DFT results

According to HSE06, Ta3Cr2 (R-3m, no. 166) has a calculated E_gap of 0.00 eV.
At the r2SCAN level, La3Y3Bi3Te2Se (Cm, no. 8) (at a pressure of 1 GPa) shows a length of lattice vector a of 7.762 Å, a lattice parameter b of 13.40 Å, a unit cell dimension c of 7.710 Å, a ρ_calc of 7.229 g/cc, a mean nearest-neighbor separation of 3.072 Å and a minimum first-shell distance around Te of 3.117 Å.
At the PBEsol+SOC level, ScAu4 (C2/m, no. 12) shows a near-Fermi-level density of states (DOS, window half-width ≈ 0.4 eV) of 0.263 states/eV per atom.
According to r2SCAN, LaNbO4 (P4/nbm, no. 125) has a heat of formation of -3.41 eV/atom.
According to TASK, CsRb4Cl5 (Immm, no. 71) has a CBM effective mass of 0.47 mₑ.
At the rVV10 level, Sn2PtS3Te3 (P3m1, no. 156) shows a heat of formation of -0.26 eV/atom.
At the r2SCANh level, SrZnOTe (P63mc, no. 186) (+1.5% (10-10) biaxial strain, out-of-plane dimension fixed) shows a calculated smallest direct gap of 2.849 eV.
According to HSE06, Ga2GeSe (I-42d) (at 2 GPa) has a calculated smallest direct gap of 1.320 eV.
According to optB88-vdW, Ti2TaLi (P4/mmm, no. 123) has a near-Fermi-level density of states (DOS, window half-width ≈ 0.2 eV) of 1.248 states/eV per atom and an average electron speed at the Fermi level of 2.419 10⁵ m/s.
At the PET-OMat-S (machine-learned potential) level, MgVFe4 (F-43m, no. 216) shows an isotropic shear modulus μ (Hill approximation) of 80.46 GPa, a polycrystalline Young's modulus (Hill) of 188.2 GPa, an elastic constant C11 of 183.0 GPa, an elastic constant C12 of 51.04 GPa, an elastic constant C44 of 91.87 GPa and a Poisson's ratio from the Hill-averaged bulk and shear moduli of 0.170.
At the HSE06 level, CaHgO2 (R-3m, no. 166) shows a length of lattice vector a of 3.608 Å, a unit cell dimension c of 18.76 Å, a ρ_calc of 6.421 g/cc, a mean nearest-neighbor separation of 2.076 Å, a minimum first-shell distance around Ca of 2.381 Å and a distance from Ca to its farthest first-shell neighbor of 2.381 Å.
At the PET-OMAD-S (machine-learned potential) level, Hf3SnO8 (P-43m, no. 215) (remark: without LO-TO splitting) shows a highest-frequency Γ mode without LO–TO splitting of 710 1/cm.
At the r2SCAN+D3(BJ) level, zinc-blende MgSe (F-43m) (+3% biaxial strain in the (001) plane, other dimensions held) shows an ε(0) of 7.0.
At the r2SCAN level, MgLu2GeO6 (R3, no. 146) ((0001) biaxial strain, ε = -2.4%) shows a strain energy per atom of 16.58 meV per atom and a mean in-plane stress σ∥ (positive = tensile) of -10.19 GPa.
At the LAK level, BaLa2O2 (I4/mmm, no. 139) shows a mean atomic volume of 36.1 Å³/atom.
At the SCAN+rVV10 level, In2Ga2Se3Te (Cm, no. 8) shows a heat of formation of -0.52 eV/atom.
According to HSE06+D3, GaPSe4 (P-42c, no. 112) (at a pressure of 1 GPa) has a calculated E_gap of 2.33 eV.
According to r2SCAN+rVV10, SnGe7C4 (P3m1, no. 156) has a heat of formation of 0.59 eV/atom.
According to M05, orthorhombic MgSiN2 (ε_[100] = -1.2%, uniaxial) has a calculated smallest direct gap of 7.373 eV. Measurements on MgSiN2 (Pna21) find a smallest direct gap of 6.35 eV (film, optical transmittance).
According to LDA, AcF2I (P-3m1, no. 164) (ε_[1-100] = -2.4%, uniaxial) has a calculated E_gap of 4.06 eV.
At the r2SCAN+D3(BJ) level, ZrW2O8 (P-3m1, no. 164) (remark: without LO-TO splitting) shows a highest-frequency Γ mode without LO–TO splitting of 1052 1/cm. Measurements on ZrW2O8 (P213) find a highest zone-centre phonon of 1030 cm⁻¹ (powder, 298 K, Raman).
At the HISS level, NbIrCuAl (F-43m, no. 216) shows a bulk modulus K of 226 GPa.
According to PBEsol, SrNi (P63/mmc, no. 194) has a mean atomic volume of 24.0 Å³/atom.
According to r2SCAN, FeB (Cmcm, no. 63) ((001) biaxial strain, ε = +2.4%) has a minimum optical phonon frequency ω_min at the Γ point (imaginary modes negative) of 229.5 1/cm.